MoWAu10 (C2/m)
functional: r2SCAN+D3(BJ)
net magnetization: 0.10 Bohr magnetons per atom

orthorhombic MnPd2 (Immm)
functional: r2SCAN
remark: not the ground state
net magnetization: 1.56 Bohr magnetons per atom

cubic manganese aluminum (Pm-3m), (111) biaxial strain, ε = +1%
functional: LDA
net magnetization: 0.90 Bohr magnetons per atom

orthorhombic Fe3PdB2 (Fmm2)
functional: HISS
net magnetization: 1.40 Bohr magnetons per atom

NiO2F2 (P-1), on the lattice of PdO2F2
functional: LDA+U
net magnetization: 0.00 Bohr magnetons per atom

cubic MnFe2Si (Fm-3m), uniaxial [001] strain of +0.75%
functional: LDA
net magnetization: 0.75 Bohr magnetons per atom
lab value: unstrained MnFe2Si (Fm-3m): saturation moment per atom = 0.4625 μB (2 K, spontaneous magnetization)

CuV2Te4 (C2/m)
functional: HSE06
net magnetization: 0.56 Bohr magnetons per atom

orthorhombic Sc2TiS4 (Cmmm), with the lattice vectors of Sc2HfS4
functional: PBEsol
net magnetization: 0.08 Bohr magnetons per atom

Ba3CoN2O (P4/mmm)
functional: PBEsol
net magnetization: 0.14 Bohr magnetons per atom

MnFe2Co3 (P4/mmm), -1.2% biaxial strain in the (110) plane
functional: PBEsol
net magnetization: 2.24 Bohr magnetons per atom

L21 Co2FeSi, uniaxial [001] strain of -3.6%
functional: r2SCAN+SOC
net magnetization: 1.49 Bohr magnetons per atom
lab value: unstrained Co2FeSi (Heusler L2_1, Fm-3m): saturation moment per atom = 1.5 μB (low temperature magnetometry)

monoclinic Ni8AgAu (P2/m)
functional: PBEsol
net magnetization: 0.48 Bohr magnetons per atom

tetragonal CoAl2Cu (P4/mmm)
functional: optB86b-vdW
net magnetization: 0.10 Bohr magnetons per atom

VPb2I6 (C2/m)
functional: rMS-RPBEl
net magnetization: 0.33 Bohr magnetons per atom

monoclinic Fe5Ir (C2/m)
functional: r2SCAN+rVV10
net magnetization: 2.43 Bohr magnetons per atom

V6AlGe (Pm-3)
functional: r2SCAN+rVV10
remark: doubtful
net magnetization: 0.31 Bohr magnetons per atom

Mg2NiO3 (P-3m1)
functional: r2SCAN+rVV10
net magnetization: 0.33 Bohr magnetons per atom

tetragonal PtPd3Mn4 (I4/mmm), -3.6% strain along [100], no Poisson relaxation
functional: PBEsol
net magnetization: 0.00 Bohr magnetons per atom

cubic MgZrCo4 (F-43m)
functional: MS0
net magnetization: 0.49 Bohr magnetons per atom

orthorhombic TiV2O4 (Imma)
functional: optPBE-vdW
net magnetization: 0.00 Bohr magnetons per atom

triclinic MnPdO4 (P-1)
functional: TASK
net magnetization: 0.00 Bohr magnetons per atom

trigonal cobalt metaphosphate (P-31m), with the lattice vectors of CoAs2O6
functional: PBEsol
net magnetization: 0.33 Bohr magnetons per atom

rhombohedral NiF3 (R-3c)
functional: r2SCAN
net magnetization: 0.25 Bohr magnetons per atom

MnV3P2 (I4mm)
functional: PBEsol
net magnetization: 0.49 Bohr magnetons per atom

monoclinic Cu2CoSiSe2Te2 (C2)
functional: r2SCAN+rVV10
remark: not the ground state
net magnetization: 0.37 Bohr magnetons per atom

tetragonal MnPtO4 (I4_1md)
functional: PBEsol+SOC
remark: not the ground state
net magnetization: 0.49 Bohr magnetons per atom

θ-MnN (I4/mmm), +1.6% biaxial strain in the (001) plane
functional: optPBE-vdW
net magnetization: 0.00 Bohr magnetons per atom

tetragonal Ba2VO4 (I4/mmm), +3% biaxial (100) strain at constant perpendicular cell length
functional: optB86b-vdW+U
net magnetization: 0.14 Bohr magnetons per atom

orthorhombic Eu2Pd3 (Immm)
functional: rev-vdW-DF2+U
net magnetization: 2.82 Bohr magnetons per atom

CaEuSn4 (P2/m)
functional: HSE06
net magnetization: 1.17 Bohr magnetons per atom

ErHBr2 (P63/mmc)
functional: LDA (VWN)
net magnetization: 0.73 Bohr magnetons per atom

L12 Mn3Ge (Pm-3m)
functional: PBEsol
net magnetization: 1.25 Bohr magnetons per atom
lab value: Mn3Ge (D0_22, I4/mmm): saturation moment per atom = 0.23 μB (298 K, composition Mn3.4Ge)